Computed values

Within r2SCAN+D3(BJ), GaInAsBi in Pmm2 (remark: doubtful) is found to have a density of states N(E) averaged over approximately EF ± 0.2 eV of 0.037 states/eV per atom.
Within PBE0@PBE, LuGaPAs in Pmm2 (-0.8% biaxial strain in the (010) plane) is found to have a calculated energy gap of 1.56 eV.
Ga4PAsSb2 in Cm (+1.6% biaxial strain in the (001) plane, other dimensions held) was studied in PBEsol, where its E(ε) − E(0) equals 5.623 meV per atom and its average in-plane normal stress (+ tensile, − compressive) equals 2.166 GPa.
Within LDA, Zr2PbBaO6 in I-42m, No. 121 (remark: doubtful) is found to have an average electron effective mass of 0.47 m_0.
Mo4InSe8 in F-43m was studied in PBE, where its magnetization M equals 0.07 μB per atom.
cubic VCaO3 in Pm-3m, No. 221 was studied in SCAN (remark: doubtful), where its magnetization M equals 0.19 μB per atom.
PbLi2NAs in P4/mmm, No. 123 ((001) biaxial strain, ε = -0.5%) was studied in MACE-MPA-0 (machine-learned potential), where its E(ε) − E(0) equals 0.403 meV per atom and its average in-plane normal stress (+ tensile, − compressive) equals -0.801 GPa.
wurtzite SiGe was studied in GFN1-xTB (tight binding), where its polycrystalline shear modulus in the Voigt-Reuss-Hill approximation equals 37.98 GPa, its VRH Young's modulus equals 97.62 GPa and its E − E(I-4m2) equals 31.15 meV per atom.
Within PET-OMat-S (machine-learned potential), tetragonal SnSrO3 in I4/mcm, No. 140 (ε_[001] = +2.25%, uniaxial) is found to have a V/N of 13.9 Å³/atom. In experiments on unstrained SnSrO3 (Pnma), the volume is 13.13 Å³/atom (diffraction).
Within PET-OMat-S (machine-learned potential), GaIn3As4 in Amm2, No. 38 is found to have a ΔEf of -0.24 eV/atom.
PdN6H12O4 in C2/m, No. 12 was studied in LDA (remark: doubtful: it includes the strain energy of another functional's geometry), where its ΔEf equals -0.67 eV/atom.
AlCd2Ca2As in P-6, No. 174 was studied in PBEsol, where its a equals 7.435 Å, its c-axis lattice parameter equals 8.676 Å, its density equals 4.881 g/cc, its mean nearest-neighbor separation equals 2.873 Å, its d_min(Al–first shell) equals 2.730 Å and its longest center-to-vertex distance in the Al coordination polyhedron equals 3.144 Å.
Within LAK, Li2NbOsO6 in R3 (remark: doubtful: it includes the strain energy of another functional's geometry) is found to have a ΔEf of -2.08 eV/atom.
Al3B3N4As2 in Amm2, No. 38 was studied in PBE+D3(BJ), where its V/N equals 14.0 Å³/atom.
CoMgO2 in Pmc2_1, No. 26 ((001) biaxial strain, ε = -1.5%) was studied in PBEsol, where its magnetization M equals 0.00 μB per atom.
Within PBE, alpha-MoB2 in P6/mmm, No. 191 ((0001) biaxial strain, ε = -2%) is found to have a density of states N(E) averaged over approximately EF ± 0.2 eV of 0.483 states/eV per atom and an average vF of 6.571 10⁵ m/s.
Within PBE, SnGeSi2S8 in P3, No. 143 is found to have a hole effective mass (harmonic mean over directions) of 1.157 m_0.
Within revTPSS, Pb2Cd4S3Se3 in P3m1, No. 156 (remark: doubtful: it includes the strain energy of another functional's geometry) is found to have a ΔEf of -0.45 eV/atom.
Within PBE+U, InMn2V2O10 in C2/m, No. 12 is found to have a maximum site-projected spin moment of 3.550 μ_B.
Within LDA, an isolated sheet of InTe (in-plane strain: -1%, biaxial) is found to have a softest optical mode frequency at q = 0 (negative if unstable) of 31.48 cm^-1.
Sr2PbO3 in Immm was studied in SevenNet-0 (machine-learned potential), where its softest optical mode frequency at q = 0 (negative if unstable) equals -167.7 cm^-1.
Within r²SCAN, HGaO2 in P213 is found to have a calculated Eg (direct) of 3.545 eV. Experimentally, HGaO2 (α, orthorhombic, Pnma) has an optical gap of 5.27 eV (direct allowed, sol-gel film on quartz annealed at 300 C, UV-VIS absorption).
Hf2TaN3 in Cm, No. 8 was studied in PBEsol, where its calculated energy gap equals 0.00 eV.
Within PBE, TlAl2CAs in P4mm (remark: doubtful) is found to have a density of states N(E) averaged over approximately EF ± 0.2 eV of 0.088 states/eV per atom.
AlGaP2 in P3m1 was studied in r2SCAN+rVV10, where its V/N equals 20.2 Å³/atom.
In2AlAs3 in P3m1 was studied in revPBE+D3(BJ), where its elastic-constant Debye temperature TD equals 271.0 K.
Within r²SCAN, In2Te5 in I4/m, No. 87 is found to have a calculated Eg (direct) of 1.391 eV.
Co6MgGe6 in P6/mmm, No. 191 ((0001) biaxial strain, ε = +3%) was studied in PBE, where its density of states N(E) averaged over approximately EF ± 0.4 eV equals 0.578 states/eV per atom.
AgInBi2 in Immm was studied in PBEsol+D3(BJ), where its calculated energy gap equals 0.00 eV.
InPdY in F-43m, No. 216 was studied in PET-MAD-S 1.6 (machine-learned potential), where its polycrystalline shear modulus in the Voigt-Reuss-Hill approximation equals 17.31 GPa, its VRH Young's modulus equals 48.27 GPa, its single-crystal elastic constant C11 equals 120.1 GPa, its single-crystal elastic constant C12 equals 53.83 GPa, its single-crystal elastic constant C44 equals 10.86 GPa and its Poisson's ratio from the Hill-averaged bulk and shear moduli equals 0.394.
Within PBE, SnNiCuPd in F-43m, No. 216 is found to have a density of states N(E) averaged over approximately EF ± 0.2 eV of 0.492 states/eV per atom and an average vF of 7.131 10⁵ m/s.
V3IrO6 in R3m, No. 160 was studied in PBE, where its V/N equals 21.0 Å³/atom.